Calculated properties

Q: What does DFT-r2SCAN give for Ag2 Au1 Cu1 Pd5 Sn3 in #8?
A: The theoretical band gap is 0.00 eV.

Q: What does DFT-r2SCAN give for Al4 Hg1 Sb4 Te1 in #8?
A: The theoretical band gap is 1.24 eV.

Task: estimate the WC result for the (001) surface of RhPt2 in I41/amd (17.4 Å film).
Answer: theoretical band gap 0.00 eV

Q: What does TASK give for S1 Se2 Te1 Zn4 in #38?
A: The theoretical band gap is 2.09 eV.

Q: What does r²SCAN+D3(BJ) give for Hf2 S4 Ta1 Te2 in #8?
A: The theoretical band gap is 0.00 eV.

Q: What does DFT-HSE06 give for the (100) surface of MoP2 in Cmc21 (4.7 Å film)?
A: The theoretical band gap is 0.00 eV.
When bulk MoP2 (orthorhombic Cmc21) is measured, the band gap is 0 eV (metallic, no gap).

Task: estimate the r²SCAN+D3(BJ)-ATM result for Ge2 P2 Pd1 Si1 in #1.
Answer: theoretical band gap 0.00 eV

Q: What does DFT-HSE06 give for CsKMgCdSb2 in Pmm2?
A: The theoretical band gap is 0.86 eV.

Q: What does DFT-HSE06 give for the (110) surface of SrLa4Ag5 in P4/mmm (5.3 Å film)?
A: The theoretical band gap is 0.00 eV.

Task: estimate the DFT-HSE06 result for Fe1 P2 Ru1 in #5.
Answer: theoretical band gap 0.00 eV

Q: What does PBE0@PBE give for a sheet of orthorhombic GeS in Pnma (4 layers)?
A: The theoretical band gap is 2.46 eV.
In the lab, GeS (Pnma) shows a band gap of 1.6 eV (nanostructure, 60 layers, absorption edge).

Q: What does DFT (LDA) give for the S2 Se1 Zn3 (10-10) surface in #157 (film 11.5 angstroms in thickness)?
A: The theoretical band gap is 2.06 eV.